Computed values

| Formula | Symmetry | System | Theory | Result | experimental value |
|---|---|---|---|---|---|
| Ru5 Si3 | No. 55 | (201) facet | r2SCAN meta-GGA | workfunction 4.89 eV | - |
| SrFe2O4 | P21 | - | r2SCAN meta-GGA | r2SCAN full-QHA average linear CTE at 300 K 11.0 ×10⁻⁶ K⁻¹; proportion of the positive part of the thermal expansion coefficient α at 300 K cancelled by phonons with Grüneisen parameter γ < 0, from the r2SCAN functional 0.00 % | - |
| Al1 Mn1 Si1 | No. 107 | - | r2SCAN meta-GGA | lattice thermal conductivity along the most conductive direction at 300 K (BTE, r2SCAN) 37.38 W/m·K | - |
| Al2 Mg1 P2 S1 | No. 186 | - | HSE06 hybrid DFT | calculated energy gap 2.88 eV | - |
| Y3AlTe6 | I41/amd | - | r2SCAN meta-GGA | mean atomic volume 35.2 Å3/atom | - |
| PbSnPoTe | R3m | temperature: 300, bands: hse06, doping: 20 | Boltzmann transport at a constant relaxation time (r²SCAN's bands fitted to HSE06's, with spin-orbit coupling) | p-type power factor maximised over carrier concentration at 300 K for a 10 fs scattering time 11.2 μW/(cm K²); doping-optimized p-type power factor along the most favorable axis at 300 K for a 10 fs scattering time 15.2 μW/(cm K²); best-to-worst-axis S²σ ratio at 300 K, at the hole concentration that maximizes the best-axis S²σ 1.0 | - |
| As2 Cd2 Mg1 | No. 137 | temperature: 300 | r²SCAN+rVV10 | r2SCAN BTE lattice thermal conductivity along c at 300 K 1.13 W/m·K | - |
| Hg3 Mo1 O6 | No. 148 | - | r2SCAN meta-GGA | net magnetization 0.00 Bohr magnetons per atom | - |
| Bi2 C1 Ca6 | No. 123 | - | r2SCAN meta-GGA | net magnetization 0.00 Bohr magnetons per atom | - |
| Cu2 Te3 Zr1 | No. 12 | - | HSE06 hybrid DFT | calculated min. direct gap 0.51 eV | - |
| Al1 Ge3 Mo3 Si2 | No. 1 | - | r2SCAN meta-GGA | formation energy per atom -0.26 eV atom⁻¹ | - |
| Mg13Ti5O12N6 | C2/m | - | r2SCAN meta-GGA | mean atomic volume 9.4 Å3/atom | - |
| LaBiTc2O10 | P1 | gap: HSE06, wavelength: 589, thickness: 500 | an independent-particle absorption spectrum with spin-orbit coupling (r²SCAN, with HSE06's shift) | calculated absorption onset relative to the band gap with spin–orbit coupling 0.01 eV; n(589 nm) with SOC 2.32; birefringence at 589 nm with SOC 0.055 | - |
| Be12 O15 Sn2 | No. 156 | - | r2SCAN meta-GGA | mean atomic volume 8.1 Å3/atom | - |
| Na4ScAs | P4/nmm | - | r2SCAN meta-GGA | mean atomic volume 31.9 Å3/atom | - |
| Mn1 Si1 | No. 123 | - | r2SCAN meta-GGA | mean atomic volume 11.1 Å3/atom | Mn1 Si1 (P213): volume 11.82 Å³/atom (diffraction) |